DFT results

Experimentally, unstrained Au2Na (Fd-3m) has a volume of 20.16 Å³/atom (diffraction). GGA-PBE gives cubic Laves phase Au2Na (uniaxially strained by -1.5% along [110]) an atomic volume of 20.7 Å³/atom.

CHGNet 0.3.0 (machine-learned potential) gives CeB3C3 in #160 (ε_biax = +3% in the (0001) plane) (remark: doubtful: it relaxed to a cell whose proportions differ from the given one's by over 8%) an atomic volume of 9.6 Å³/atom.

GGA-PBEsol predicts that MgZnHg6SeSTe6 in #160 (ε_biax = -1.5% in the (0001) plane) has an atomic volume of 30.9 Å³/atom.

PET-OMAD-S (machine-learned potential) gives Ti10Ge5Si in #38 (ε_biax = +3% in the (100) plane) an atomic volume of 16.3 Å³/atom.

GGA-PBE gives ZrSi2O6 in #21 an atomic volume of 17.4 Å³/atom.

r²SCAN predicts that Ti3VSi2Ge2 in #47 (under 8 GPa pressure) has an atomic volume of 14.0 Å³/atom.

GGA-PBE gives HfTiN2 in #123 an atomic volume of 10.8 Å³/atom.

GGA-PBE predicts that VNbCP in P-6m2 (-1.6% biaxial strain in the (10-10) plane) has an atomic volume of 12.2 Å³/atom.